Calculated properties

B3 BeTe, +1.5% isotropic strain within the (001) plane
functional: DFT (PBEsol)
remark: without LO-TO splitting
highest zone-center phonon frequency: 461 cm-1
lab value: BeTe (F-43m): highest zone-centre phonon 461 cm⁻¹ (film, Raman scattering)

rhombohedral ZnMgO2 (R-3m), (11-20) in-plane biaxial strain of +1.5%, no out-of-plane cell relaxation
functional: PET-OMAD-S (machine-learned potential)
energy relative to the unstrained cell: 5.080 meV/atom
mean in-plane stress, positive in tension: 5.415 GPa

Nb2VCN2 (I4mm)
functional: DFT (PBEsol)
bulk modulus: 318 GPa

rhombohedral GaScN2 (R-3m), under 8 GPa
functional: HSE03
theoretical smallest direct gap: 4.031 eV

rock-salt RbH
functional: PET-OMAD-S (machine-learned potential)
volume: 26 Å³/atom
lab value: volume 27.35 Å³/atom (298 K, diffraction)

orthorhombic AlSc3N4 (Imm2)
functional: DFT (PBEsol)
density: 3.663 g/cm³
mean distance to the nearest neighbour: 2.043 Å
lattice constant a: 3.566 Å
lattice constant b: 8.800 Å
lattice constant c: 6.294 Å
mean distance from Al to its 4 nearest neighbours: 2.053 Å

Ag
functional: r²SCAN+D4
density of states within about 0.4 eV of the Fermi level: 0.292 states/eV per atom

α-GeTe (R3m), at 1 GPa
functional: SCAN
volume: 26 Å³/atom
lab value: GeTe (Fm-3m) at ambient pressure: volume 27.16 Å³/atom (diffraction)

rock-salt TaC (Fm-3m), +2.4% uniaxial strain along [001]
functional: DFT (PBE)
resistivity times mean free path, ρλ (in the basal plane): 7.114 10⁻¹⁶ Ω m²
resistivity times mean free path, ρλ (along c): 7.322 10⁻¹⁶ Ω m²
energy relative to the unstrained cell: 11.05 meV/atom
uniaxial stress, positive in tension: 13.63 GPa

TiPtSi (Pnma)
functional: DFT (PBEsol)
bulk modulus: 206 GPa

HfTi2NbN4 (P-6m2)
functional: vdW-DF-cx
formation energy: -1.8 eV/atom

trigonal GaSrSiH (P3m1), (0001) in-plane biaxial strain of +2%, no out-of-plane cell relaxation
functional: DFT (PBEsol)
remark: doubtful: the gap is so narrow that the bands may be inverted
hole mass (harmonic mean over directions): 0.566 m_e